Simulation summary

B1 InAs, +1% equibiaxial strain in (001) | r²SCAN+SOC | volume: 23.3 Å³/atom; vs experiment: unstrained InAs (F-43m): volume 27.79 Å³/atom (diffraction)
Ti4V4C3N (space group I4mm) | HSE06 hybrid DFT | volume: 11.2 Å³/atom
C49-TiSi2, +1% equibiaxial strain in (100) | AM05 | volume: 14.0 Å³/atom; vs experiment: unstrained TiSi2 (Fddd): volume 14.14 Å³/atom (diffraction)
AgCuGa2Te3S (space group Cm), +1.5% equibiaxial strain in (001) | HISS | volume: 26.6 Å³/atom